First-principles data

HSE06 gives ScTlCs2Br6 (Fm-3m) a calculated direct band gap of 3.93 eV. rev-vdW-DF2 gives Tl2O (P-4m2) a cell volume per atom of 25.1 Å^3/atom. In experiments on Tl2O (R-3m), the volume is 22.51 Å³/atom (diffraction). r²SCAN+U gives Mn2NiLiF7 (P-1) a cell volume per atom of 11.9 Å^3/atom. r²SCAN gives CaSi2B2O8 (P21/c) a theoretical density of 2.98 g cm⁻³, a formation energy with respect to competing phases of 6 meV/atom and a crystal binding energy relative to isolated atoms of 6.56 eV atom⁻¹. Experiment gives CaSi2B2O8 (danburite, Pnma) a density of 2.992 g/cm³ (X-ray density).